DFT results

According to DFT-PBE, ruthenium disulfide (RuS2) in Pnnm, #58 has an atomic volume of 16 Å³ per atom. As measured, RuS2 (Pa-3) has a volume of 14.72 Å³/atom (diffraction).

According to optB88-vdW, Ti3VWSi3 in P6322 has an atomic volume of 15 Å³ per atom.

At the DFT-r2SCAN level, O3-NaCoO2 in R-3m shows an atomic volume of 9 Å³ per atom.

According to PBEsol+D3(BJ), S in Pm-3m has an atomic volume of 16 Å³ per atom. In experiments on S (Fddd), the volume is 25.76 Å³/atom (298 K, diffraction).

According to rev-vdW-DF2, SnZnSSe in R3m, #160 has an atomic volume of 26 Å³ per atom.

At the MACE-MPA-0 (machine-learned potential) level, ytterbium telluride (YbTe) in Fm-3m, #225 shows an atomic volume of 32 Å³ per atom. Experiment gives it a volume of 32.25 Å³/atom (diffraction).

According to DFT-PBEsol, SnGeSi2O8 in Immm has an atomic volume of 9 Å³ per atom.

According to DFT (LDA), Fe2CoNi in Pmmm, #47 has an atomic volume of 10 Å³ per atom.

According to PET-OMat-S+D3(BJ) (machine-learned potential), InGaN2 in R3m, #160 has an atomic volume of 14 Å³ per atom.

According to DFT-PBEsol, alpha-quartz GeO2 in P3121 has an atomic volume of 14 Å³ per atom. In the lab, GeO2 (P3121) shows a volume of 13.54 Å³/atom (298 K, diffraction).

At the AM05 level, Sr2ZrTiO6 in I4/m, #87 shows an atomic volume of 13 Å³ per atom.

At the DFT-r2SCAN level, PtPd3Si2Ge2 in Cmc2_1, #36 shows an atomic volume of 16 Å³ per atom.